Computed values

| Crystal | Symmetry | System | Method | Remark | Result | expt. |
|---|---|---|---|---|---|---|
| gaseous Fe(C6H6) | - | name: (benzene)iron | PBE0-D3(BJ)//ωB97X-D3(BJ) | - | ΔE_elec (quintet − triplet) 0.23 eV | - |
| an isolated pair of neutral Y and Ag atoms | - | lowest electronic state found, relative to the separate atoms | scalar-relativistic r2SCAN | not checked against measurements | two-body interaction energy at 1.3 Å separation 52.68 eV; two-body interaction energy at 1.4 Å separation 34.34 eV; two-body interaction energy at 1.5 Å separation 22.40 eV; two-body interaction energy at 1.6 Å separation 14.49 eV; two-body interaction energy at 1.8 Å separation 5.729 eV; two-body interaction energy at 2 Å separation 1.628 eV | - |
| free pair of neutral zinc and molybdenum atoms | - | lowest electronic state found, head-on collision, vs. center-of-mass energy | scalar-relativistic PBE0 | not checked against measurements | classical turning point at 1 eV 2.142 Å; classical turning point at 3 eV 1.937 Å; classical turning point at 10 eV 1.640 Å; classical turning point at 30 eV 1.354 Å; classical turning point at 100 eV 1.066 Å; classical turning point at 300 eV 0.825 Å | - |
| tetragonal (P42/nmc) HfO2 with Y on 12.5% of the cation sites and compensating vacancies on 3.12% of the O sites, with the dopants filling adjacent cation planes in turn, normal to the polar phase's a axis | - | unstrained Hf28Y4O62 supercell | HSE06 | not checked against measurements; the tetragonal cell is distorted, and is tetragonal only on average | shortest edge length of the pseudo-cubic unit cell 5.094 Å; intermediate edge length of the pseudocubic cell 5.124 Å; longest edge of the pseudocubic cell 5.164 Å | - |
| ThCr2Si2-type Ru2BaAs2 | I4/mmm, tetragonal | - | r2SCAN | - | lattice parameter along the a axis 4.162 Å; cell length c 12.409 Å | a = 4.152, c = 12.25 Å (ThCr2Si2-type tetragonal, 300 K, powder XRD) |
| non-crystalline SiO2 with 4.1 surface OH groups per square nanometer | - | reaction O-H* + Hf(NMe2)4 → O-Hf(NMe2)3* + HNMe2 (Hf(NMe2)4 = tetrakis(dimethylamido)hafnium) at a full inhibitor layer of benzotriazole (bound by benzotriazole + OH* → C6H4N3* + H2O; 2.1 per nm²), less one molecule per cell,, 1.45 nm² supercell | ωB97M-V//r2SCAN+rVV10 | not checked against measurements; one patch of a glass that a learned potential made; the reference layer relaxed to a lower form; the slab has a lower form | transition-state energy relative to the separated reactants -0.74 eV; transition-state energy relative to the adsorbed state 0.35 eV; ΔEr for forming the adsorbed products from the non-interacting reactants -2.56 eV; ΔE, separated reactants → separated products -1.61 eV | - |
| amorphous InGaZnO4 | - | O atom (neighbours Ga at 1.88 Å (which has 5 O), Zn at 2.10 Å (5 O), In at 2.14 Å (5 O), In at 2.35 Å (5 O); 2.62 Å from the defect) at an O vacancy (charge 0; the missing O was bonded to 3 In and 1 Zn; nearest metals Zn at 1.6 Å, In at 2.0 Å, In at 2.3 Å, In at 2.5 Å and Zn at 3.0 Å) | LAK ΔSCF on r2SCAN geometries | not checked against measurements; a learned potential made the glass | O 1s binding energy relative to the average for oxygen in the defect-free film -0.07 eV | - |
| one In atom on suspended graphene with a tetravacancy of one C and its three nearest neighbours, mono-H-terminated at all 6 rim atoms | - | - | HSE06+rVV10 on r2SCAN+rVV10 geometries | not checked against measurements | penetration barrier through the sheet from the landing site 2.48 eV | - |